First-principles data

BiCrF6 (space group R-3) by HSE -> calculated energy gap 5.0 eV
YFeIn$_5$ (space group P4/mmm) by HSE -> calculated energy gap 0.0 eV
VPd5Te (space group P4/mmm) by r²SCAN -> calculated energy gap 0.0 eV
In5GaN2As4 (space group Cm), -1% biaxial strain in the (010) plane by HSE -> calculated energy gap 0.0 eV
LiYbAg$_2$Sb$_2$ (space group P$\bar{3}$m1), +3% biaxial strain parallel to (0001) by GGA-PBEsol -> calculated energy gap 0.0 eV
SrIr$_2$P$_2$ (space group I4/mmm), +3% [110] uniaxial strain by rSCAN -> calculated energy gap 0.0 eV
Ti$_5$Te$_6$Se$_2$ (space group C2/m) by GGA-PBEsol -> calculated energy gap 0.0 eV
NbV2W9 (space group Immm) by HSE12s -> calculated energy gap 0.0 eV
Zr$_2$N$_2$O (space group I4/mmm), +2% biaxial strain parallel to (100) by SCAN+rVV10 -> calculated energy gap 2.2 eV
BeZn$_3$Se$_4$ (space group P$\bar{4}$3m), +1.5% [001] uniaxial strain by DFT-LDA -> calculated energy gap 1.6 eV
Rb2K2CdBi2 (space group R-3m) by HSE -> calculated energy gap 0.8 eV
GeSe (space group P6$_3$mc) by HSE -> calculated energy gap 1.1 eV [expt.: GeSe (orthorhombic, Pnma): band gap = 1.14 eV (single crystal)]
FeCo$_3$Pt$_3$ (space group Cm), cell parameters taken from FeCo$_3$Ni$_3$ by HISS -> calculated energy gap 0.0 eV
Ti$_2$Te$_3$ (space group R$\bar{3}$) by HSE -> calculated energy gap 0.0 eV
B$_3$AlSb$_4$ (space group Amm2) by B3LYP (remark: doubtful) -> calculated energy gap 1.3 eV
Cr$_2$NiAu (space group P4/mmm), -1.2% [110] uniaxial strain by r²SCAN -> calculated energy gap 0.0 eV
Mo2AlN (space group P63/mmc), +1% biaxial strain in the (11-20) plane by WC -> calculated energy gap 0.0 eV
NbV$_2$Si$_6$ (space group C222) by r²SCAN -> calculated energy gap 0.0 eV
Pb$_2$Cd$_2$SnS$_5$ (space group I4mm) by r²SCANh -> calculated energy gap 0.7 eV
Hf$_2$SnGeO$_8$ (space group Cmmm) by DD-RSH-CAM -> calculated energy gap 4.9 eV
ScPo (space group P6$_3$/mmc) by HSE -> calculated energy gap 0.0 eV
Sb$_2$Al$_3$PAs$_4$ (space group Imm2) by HSE03 -> calculated energy gap 0.0 eV
Ne (space group Im$\bar{3}$m) by evGW0@r²SCAN -> calculated energy gap 20.5 eV [expt.: Ne (Fm-3m): optical gap = 17.59 eV (n=1 exciton in vacuum-ultraviolet absorption)]
alpha-Na$_2$CO$_3$ by GW (G0W0@PBE) -> calculated energy gap 6.0 eV